Crystal  Space group  Case  Method  Result  lab value
Pd4Mn3Te4  P-43m  -  r2SCAN  crystal density 7.54 g/cm^3; energy relative to competing phases 49 meV per atom; cohesion energy 3.65 eV/atom; DOS at E_F 0.34 per eV per atom  -
Zn2Nb2Te5  P1  -  r²SCAN+rVV10  maximum local magnetic moment 1.09 Bohr magnetons; saturation magnetization 0.00 T; abs((N_↑ − N_↓)/(N_↑ + N_↓)) at E_F 0.00 %  -
K2Si2B6O  R-3m  -  HSE06  calculated direct gap E_g^dir 3.61 eV  -
ScFe2SbS5  P21/m  -  r²SCAN+rVV10  enthalpy of formation -0.9 eV/atom  -
Bi2PbAg2Ba4Te6  R-3m  -  r²SCAN+rVV10  crystal density 6.33 g/cm^3; energy relative to competing phases 65 meV per atom; cohesion energy 3.72 eV/atom; DOS at E_F 0.04 per eV per atom  -
CdTi3B4  P-6m2  -  r2SCAN  bulk elastic modulus 171 GPa  -
beryllium molybdate (BeMoO4)  I-4  -  r2SCAN  cell volume per atom 19 A^3/atom  -
Ti3AuSb5  P21/m  -  r²SCAN+rVV10  cell volume per atom 21 A^3/atom  -
MoIr2CrO10  P1  -  r2SCAN  enthalpy of formation -1.4 eV/atom  -
rhodium vanadate (RhVO4)  P-1  -  r2SCAN  shear modulus 97 GPa  -
Al5C3N  P63mc  -  r2SCAN  magnetic moment per atom 0.0 Bohr magnetons per atom  -
Ga5Fe12V6Ge(130) slab  Cmmm  -  r2SCAN  surface energy per unit area 2.1 J/m2  -
V4MnO5  P63/mmc  -  r²SCAN+U  cell volume per atom 10 A^3/atom  -
Mn2Al3  P4132  -  r2SCAN  maximum local magnetic moment 2.67 Bohr magnetons; saturation magnetization 0.00 T; abs((N_↑ − N_↓)/(N_↑ + N_↓)) at E_F 0.00 %; ferromagnetic stabilization energy relative to the lowest competing magnetic order -131 meV per magnetic atom  -
ZrMgTe3  P2/m  -  r²SCAN+rVV10  magnetic moment per atom 0.0 Bohr magnetons per atom  -
HfFe2Se4  C2/c  -  HSE06+D3  calculated VBM–CBM gap 1.2 eV  -
YFeRhSi2  P4/nmm  -  r2SCAN  crystal density 6.34 g/cm^3; energy relative to competing phases 12 meV per atom; cohesion energy 5.59 eV/atom; DOS at E_F 0.29 per eV per atom  -
Cr2Si  P31m  -  r2SCAN  cell volume per atom 13 A^3/atom  -
Nb2Hf4CrMnN6  P4mm  double counting: following, bands: pbesol, kelvin: 600  PBEsol+DMFT at 600 K, paramagnetic  E_g (DMFT, paramagnetic) 0.0 eV; long-lived local magnetic moment (DMFT) 1.84 Bohr magnetons; DMFT local moment μ_loc (instantaneous) 2.57 Bohr magnetons  -
Zr9C8Sb2(0001) slab  R-3m  -  r2SCAN  surface energy per unit area 0.0 J/m2  -
RhCo2(01-12) slab  P-3m1  -  r²SCAN+rVV10  work function 4.8 eV  -
AuSr  Pm-3m  -  r²SCAN+rVV10  cell volume per atom 27 A^3/atom  AuSr (P21/m): volume = 29.10 Å³/atom (diffraction)
Fe4MoTi(311) slab  F-43m  -  r2SCAN  surface energy per unit area 2.6 J/m2  -
VGaFe2O6  R3  transition: Curie  r²SCAN+U fit to orders, Monte Carlo  T_C (energy-mapping method) 346 K  -
Mo2O5  Pmmn  -  r²SCAN+U  maximum altermagnetic spin splitting 0.02 eV; mean altermagnetic spin-splitting energy ⟨ΔE⟩ 0.003 eV; energy of the lowest non-altermagnetic order relative to the lowest altermagnetic order 0.2 meV per magnetic atom  -
CaCuSnS2  Pm  no spin  r2SCAN  crystal density 4.41 g/cm^3; cohesion energy 4.14 eV/atom; DOS at E_F 0.065 per eV per atom  -
NaMgScWO6  P21  -  r2SCAN  orientationally averaged coefficient of linear thermal expansion α_L at 300 K from fully quasiharmonic r²SCAN calculations 10.9 ×10⁻⁶ K⁻¹; fraction of the positive contribution to thermal expansion canceled by modes with negative Grüneisen parameters at 300 K (r2SCAN) 0.00 %; minimum principal CTE α_min at 300 K (r2SCAN) 6.8 ×10⁻⁶ K⁻¹; largest principal value of the r²SCAN thermal expansion tensor at 300 K 13.9 ×10⁻⁶ K⁻¹  -
MoB2O6  Cm  -  r2SCAN  cell volume per atom 13 A^3/atom  -
IrFe3O6  Ia-3  -  r2SCAN  maximum local magnetic moment 3.78 Bohr magnetons; saturation magnetization 0.00 T; ferromagnetic stabilization energy relative to the lowest competing magnetic order -161 meV per magnetic atom  -
TiTeF8  P21  -  r²SCAN+rVV10  cell volume per atom 14 A^3/atom  -
MgCd2ZnTe4  I-4  light: lamp, lifetime: 1, gap: HSE06, bands: semilocal  AMSET (on r²SCAN's bands)  electron mobility μ_n in the solar cell 385.5 cm2/V·s; hole mobility (μ_h) of the cell's absorber 37.0 cm2/V·s  -
Sn3Hf  Cmmm  -  r2SCAN  cell volume per atom 26 A^3/atom  -